First-principles data

[DD-PBE0] Ba2PbB6O12 in R-3, no. 148, neutral Ba monovacancy (V_Ba), 42-atom cell: theoretical largest eigenvalue gap in the neighborhood of the Fermi level = 4.987 eV, theoretical highest occupied to lowest unoccupied eigenvalue gap = 4.987 eV
[r²SCAN+D3(BJ)-ATM] LaSe2 in C2/m, Sb substituting for Se (next to 4 La and 1 Se), 1 in 16: theoretical largest eigenvalue gap in the neighborhood of the Fermi level = 0.819 eV, theoretical highest occupied to lowest unoccupied eigenvalue gap = 0.054 eV; vs measured: LaSe2 (P21/c): band gap 1.06 eV (film, optical transmission)
[r²SCAN0] magnesium zinc oxide Mg7ZnO8 in Pmmm, no. 47, N-for-O substitution (N_O) (site 1 of 4), 1 in 16 (remark: doubtful: the run may have ended in a false, metastable or unconverged electronic or spin state): theoretical largest eigenvalue gap in the neighborhood of the Fermi level = 3.759 eV, theoretical highest occupied to lowest unoccupied eigenvalue gap = 1.018 eV, maximum local spin moment = 0.575 μB
[r²SCAN+rVV10] rubidium manganese oxide Rb2Mn3O4 in P-1, no. 2, Fe-for-Mn substitution (Fe_Mn) (site 2 of 2), 1 in 12 (remark: not the ground state): theoretical largest eigenvalue gap in the neighborhood of the Fermi level = 0.293 eV, theoretical highest occupied to lowest unoccupied eigenvalue gap = 0.293 eV
[DFT (PBEsol)] RbFeGaF6 in P312, neutral O interstitial, 27-atom cell: theoretical largest eigenvalue gap in the neighborhood of the Fermi level = 1.143 eV, theoretical highest occupied to lowest unoccupied eigenvalue gap = 0.000 eV
[hybrid DFT (HSE06)] Bi3InSb2Te9, neutral Te monovacancy (V_Te) (site 7 of 9) in a sheet, 30-atom cell: theoretical largest eigenvalue gap in the neighborhood of the Fermi level = 0.622 eV, theoretical highest occupied to lowest unoccupied eigenvalue gap = 0.622 eV
[hybrid DFT (HSE06)] calcium ruthenium oxide CaRuO4 in I4_1/amd, no. 141, Ir-for-Ru substitution (Ir_Ru), 1 in 8: theoretical largest eigenvalue gap in the neighborhood of the Fermi level = 2.120 eV, theoretical highest occupied to lowest unoccupied eigenvalue gap = 2.120 eV, total magnetic moment per cell = 1 μB, maximum local spin moment = 0.927 μB
[B3LYP] Rb2SbF5 in Cmcm, no. 63, Mg-for-Sb substitution (Mg_Sb), 1 in 4: theoretical largest eigenvalue gap in the neighborhood of the Fermi level = 3.504 eV, theoretical highest occupied to lowest unoccupied eigenvalue gap = 2.131 eV, total magnetic moment per cell = 1 μB, maximum local spin moment = 0.203 μB
[revPBE0] rock-salt CdS in Fm-3m, V substituting for Cd, 6.25% V (remark: doubtful): theoretical largest eigenvalue gap in the neighborhood of the Fermi level = 1.579 eV; vs measured: undoped CdS (hexagonal): band gap 2.5 eV (direct, bulk)
[hybrid DFT (HSE06)] Cd8STe7 in Amm2, Br substituting for Te (site 4 of 4), 1 in 14: theoretical largest eigenvalue gap in the neighborhood of the Fermi level = 1.325 eV, theoretical highest occupied to lowest unoccupied eigenvalue gap = 0.000 eV
[hybrid DFT (HSE06)] ZrGe2O6 in C2/c, no. 15, Y-for-Zr substitution (Y_Zr), 1 in 4: theoretical largest eigenvalue gap in the neighborhood of the Fermi level = 4.959 eV, theoretical highest occupied to lowest unoccupied eigenvalue gap = 0.209 eV, total magnetic moment per cell = 1 μB, maximum local spin moment = 0.367 μB
[DFT (r2SCAN)] Pb7S3Se2Te2 in P1, no. 1: theoretical largest eigenvalue gap in the neighborhood of the Fermi level = 0.626 eV, theoretical highest occupied to lowest unoccupied eigenvalue gap = 0.626 eV
[DFT (PBEsol)] cesium mercury iodide Cs2HgI4 in P2_1, no. 4, Br-for-I substitution (Br_I) (site 3 of 4), 1 in 16: theoretical largest eigenvalue gap in the neighborhood of the Fermi level = 1.965 eV, theoretical highest occupied to lowest unoccupied eigenvalue gap = 1.965 eV
[SCAN+rVV10] Cu2CrSe4, sheet: theoretical largest eigenvalue gap in the neighborhood of the Fermi level = 0.277 eV, theoretical highest occupied to lowest unoccupied eigenvalue gap = 0.277 eV
[hybrid DFT (HSE06)] La2S3 in C2/m, neutral S interstitial, 30-atom cell: theoretical largest eigenvalue gap in the neighborhood of the Fermi level = 2.743 eV, theoretical highest occupied to lowest unoccupied eigenvalue gap = 2.743 eV; vs measured: undoped La2S3 (phase not stated): band gap 2.91 eV
[HISS] PtGeTe in Pca2_1, no. 29, neutral Te monovacancy (V_Te), 24-atom cell: theoretical largest eigenvalue gap in the neighborhood of the Fermi level = 0.391 eV, theoretical highest occupied to lowest unoccupied eigenvalue gap = 0.391 eV